DFT results

| Compound | Space group | Case | Method | Remark | Result | expt. |
|---|---|---|---|---|---|---|
| hexagonal close-packed Ni | - | -2% biaxial strain in the (10-10) plane | MACE-MPA-0 (machine-learned potential) | - | average volume per atom 10.7 Å³ per atom | unstrained Ni (Fm-3m): volume = 10.94 Å³/atom (293 K, diffraction) |
| Fe-Co-Pd-Ni compound Fe2Co3PdNi2 | Cmmm, #65 | - | r2SCAN meta-GGA | - | magnetic moment 1.64 μB per atom | - |
| hafnium tantalum molybdenum germanide HfTaMo2Ge2 | P4mm, #99 | - | DFT (PBEsol) | - | near-Fermi-level density of states (DOS, window half-width ≈ 0.2 eV) 0.699 states/eV per atom | - |
| Au-Ag-In compound Au7Ag2In2 | Immm, #71 | - | optB88-vdW | doubtful: it includes the strain energy of another functional's geometry | E_f -0.05 eV atom⁻¹ | - |
| calcium platinum oxide CaPtO3 | Cmcm, #63 | +2.25% shear strain between [100] and [010] | HSE12 | - | theoretical direct band gap 3.675 eV | - |
| lithium platinum bromide Li2PtBr6 | Fm-3m, #225 | - | SevenNet-0+D3(BJ) (machine-learned potential) | - | E_f -0.89 eV atom⁻¹ | - |
| LiOsBr6 | R-3m | at 1 GPa | DFT (PBEsol) | - | average volume per atom 30.0 Å³ per atom | - |
| AgBaFSe | P4/nmm, #129 | - | DFT-LDA | - | C13 59.16 GPa; C33 79.74 GPa; C44 38.73 GPa; Voigt-Reuss-Hill Poisson ratio ν_VRH 0.314; longitudinal wave speed cL in a polycrystal 4.047 km s⁻¹; vt (polycrystal) 2.107 km s⁻¹ | - |
| C6H18BGaO | P21/c | at 2 GPa | revPBE0 | - | theoretical direct band gap 8.075 eV | - |
| Ga3In2NSb4 | R3m, #160 | - | DFT (PBEsol) | - | average volume per atom 27.4 Å³ per atom | - |
| C10H14N4O3 | P-1, #2 | at 2 GPa | DFT-LDA | - | CBM effective mass 1.36 m_0 | - |
| rubidium mercury fluoride Rb2HgF6 | Fm-3m, #225 | -1.6% uniaxial strain along [001] | r2SCAN meta-GGA | - | average volume per atom 17.8 Å³ per atom | - |
| rorisite (CaClF) | - | +2.4% biaxial strain in the (001) plane | mBEEF | - | theoretical direct band gap 6.712 eV | - |
| Pd2AsTe | P-6m2 | - | PBEsol+DMFT | - | largest long-lived d-shell local moment in the paramagnetic state 0.030 Bohr magnetons; largest instantaneous d-electron local moment 0.782 Bohr magnetons; mass enhancement m*/m 1.030 | - |
| Ir-Ni compound Ir2Ni | P-3m1, #164 | +1.5% biaxial strain in the (11-20) plane, other dimensions held | DFT (PBEsol) | - | near-Fermi-level density of states (DOS, window half-width ≈ 0.2 eV) 1.384 states/eV per atom; avg. Fermi velocity vF 3.708 10⁵ m/s; energy difference ΔE with respect to the unstrained lattice 13.60 meV atom⁻¹; average in-plane normal stress (+ tensile, − compressive) 10.78 GPa | - |
| iron zinc lead oxide FeZnPb2O6 | R3, #146 | -1.5% uniaxial strain along [0001] | PET-OMat-S (machine-learned potential) | - | energy difference ΔE with respect to the unstrained lattice 1.277 meV atom⁻¹; uniaxial stress (tension positive) -2.034 GPa | - |